Fe3NiP4 (space group Pm) by DFT-LDA → atomic volume 11 Å³/atom
SiGe2N4 (space group R3m) by DFT (PBE) → atomic volume 10 Å³/atom
dicobalt phosphide (space group Fm-3m) by DFT-LDA → atomic volume 11 Å³/atom; vs experiment: Co2P (Pnma): volume 10.92 Å³/atom (diffraction)
Al2CoMnPt4 (space group R-3m), under an applied pressure of 5 GPa by PET-OMat-S (machine-learned potential) → atomic volume 14 Å³/atom
Pb2SnTiO6 (space group P4mm) by SevenNet-l3i5 (machine-learned potential) → atomic volume 14 Å³/atom
GeN8Si3Sn2 (space group Pm), (001) in-plane biaxial strain of +0.5% by DFT (PBEsol) → atomic volume 13 Å³/atom
PZT 50/50 (space group Pmm2), -1% strain applied along the [001] axis by PET-OMat-S (machine-learned potential) → atomic volume 14 Å³/atom
TiRh (space group P4/mmm), +3.6% biaxial strain in the (001) plane by DFT (PBE) → atomic volume 15 Å³/atom; vs experiment: unstrained TiRh (P4/mmm): volume 14.60 Å³/atom (diffraction)